Simulation summary

rVV10 run on InBP₂ (space group P6̄m2) (remark: without LO-TO splitting) finished: highest zone-center phonon frequency = 506 cm-1
PBE run on Zn3SSeTe (space group P3m1) finished: lowest optical phonon at the zone centre (negative if imaginary) = 38.37 cm⁻¹
GW (G0W0 from PBE) run on YInN₂ (space group P3m1) finished: theoretical band gap = 1.8 eV
PBEsol run on 2H-LiNbS₂ finished: volume = 15 Å³/atom; vs experiment: volume 15.49 Å³/atom (diffraction)
PBEsol run on Sc₃InGa₂N₆ (space group C2) finished: volume = 11 Å³/atom
r2SCAN run on RbAu (space group Pm3̄m) (remark: without LO-TO splitting) finished: highest zone-center phonon frequency = 72 cm-1
PET-OMat-S (machine-learned potential) run on ordered Na₀.₅Li₀.₅Se (space group P6₃/mmc) finished: formation energy = -0.8 eV/atom
Tersoff (force field) run on moissanite-6H (SiC), under biaxial strain of +2.4% in the (112̄0) plane finished: energy relative to the unstrained cell = 19.26 meV/atom, mean in-plane stress, positive in tension = 11.96 GPa
PBE run on GeSi₂ (space group C2/m), uniaxial [100] strain of +3% (remark: doubtful: the gap is so narrow that the bands may be inverted) finished: mean electron effective mass = 0.19 m_e
PBEsol run on NbSiC₂ (space group P3m1), P3m1 ordering, 12% unlike pairs finished: formation energy = 0.0 eV/atom
PBE run on ordered CuIn₀.₇₅Ga₀.₂₅O₂ (space group P2/m), pressurized to 6 GPa (remark: doubtful) finished: hole mass (harmonic mean over directions) = 1.243 m_e
PBE run on L10 AuCu (space group P4/mmm), +2% (001) biaxial strain, out-of-plane dimension fixed (remark: doubtful: the k-mesh, or the interpolation on it, may be too coarse) finished: energy relative to the unstrained cell = 10.34 meV/atom, mean in-plane stress, positive in tension = 5.322 GPa
PBE run on GaNbO₄ (space group Cmmm) finished: longest distance from O to its first shell of neighbours = 2.100 Å
PBE run on Ga₂S₃ (space group Cc), keeping the Ga₂Se₃ lattice finished: mean distance to the nearest neighbour = 2.318 Å, mean distance from the S site to its first shell of neighbours = 2.375 Å
WC run on Ni finished: density of states within about 0.2 eV of the Fermi level = 1.631 states/eV per atom, mean Fermi velocity = 2.923 10⁵ m/s, spin polarisation near the Fermi level = -79.60 %, largest spin moment on one atom = 0.668 μB; vs experiment: ordered moment 0.62 μB (for Ni, neutron scattering)
PBE run on MnNiSb2 (space group P-3m1) (remark: not the ground state) finished: net magnetic moment = 0.7 μB/atom
MACE-MPA-0 (machine-learned potential) run on SnCuO2, sheet finished: formation energy = -1.0 eV/atom
GFN1-xTB (tight binding) run on Bi₃Se₄ (space group R3̄m), uniaxial [112̄0] strain of -0.8% finished: volume = 26 Å³/atom; vs experiment: unstrained Bi3Se4 (R-3m): volume 29.67 Å³/atom (diffraction)
revTPSS run on V₃Sb₂ (space group R3̄m), under biaxial strain of +2% in the (0001) plane finished: density of states within about 0.2 eV of the Fermi level = 0.906 states/eV per atom
PBE+D3 run on beta-InSe, +1.6% (0001) biaxial strain, out-of-plane dimension fixed (remark: without LO-TO splitting) finished: highest zone-center phonon frequency = 219 cm-1; vs experiment: unstrained InSe (P63/mmc): highest zone-centre phonon 227 cm⁻¹ (micro-Raman at room temperature)
LAK run on fluorite-type CrO2 (space group Fm-3m) finished: net magnetic moment = 0.7 μB/atom; vs experiment: CrO2 (P42/mnm): saturation moment per atom 0.677 μB (0 K)
PET-OMat-S (machine-learned potential) run on ordered Ge₂.₅Sn₀.₅N₄ (space group I4̄) (remark: without LO-TO splitting) finished: highest zone-center phonon frequency = 808 cm-1
PBE run on AlBN₂ (space group P3m1), under biaxial strain of -3% in the (0001) plane finished: volume = 8 Å³/atom
r2SCAN+rVV10 run on Hf₂ZrMoN₄ (space group P2/m) (remark: doubtful: it includes the strain energy of another functional's geometry) finished: formation energy = -1.7 eV/atom
GW (G0W0 from PBE) run on BC8 C finished: theoretical band gap = 3.7 eV; vs experiment: C (diamond II, Fd-3m): band gap 5.47 eV
PBEsol run on Sr3P4 (space group Fdd2), +4.5% uniaxial strain along [001] finished: energy relative to the unstrained cell = 10.26 meV/atom, uniaxial stress, positive in tension = 2.833 GPa
PBE run on Al₃O₄ (space group Imma) finished: theoretical band gap = 0.0 eV
LDA run on galena (PbS) finished: shear modulus (Hill average) = 34.87 GPa, Young's modulus (Hill average) = 88.81 GPa, elastic constant C11 = 164.2 GPa, elastic constant C12 = 15.98 GPa, elastic constant C44 = 19.91 GPa, Poisson's ratio (Hill average) = 0.274; vs experiment: shear modulus 27.9 GPa (isotropic average of measured elastic constants), Young's modulus 70.4 GPa (ultrasonic pulse echo), C11 126.1 GPa (rock salt, 300 K), C12 29.8 GPa (300 K), C44 23 GPa (300 K), Poisson's ratio 0.276 (isotropic average of measured elastic constants)
PBEsol run on CuAu-ordered In₀.₅Ga₀.₅Sb finished: lowest optical phonon at the zone centre (negative if imaginary) = 41.65 cm⁻¹
MACE-MPA-0 (machine-learned potential) run on Ba3ZrTi2O9 (space group Pmm2) finished: volume = 14 Å³/atom
PBEsol run on pyrite-type PtBi₂ (remark: doubtful: it includes the strain energy of another functional's geometry) finished: energy relative to the P31m structure = -24.65 meV/atom
PBE run on ordered Ta₀.₅Nb₀.₅N (space group Pmm2), under biaxial strain of +3% in the (001) plane finished: volume = 11 Å³/atom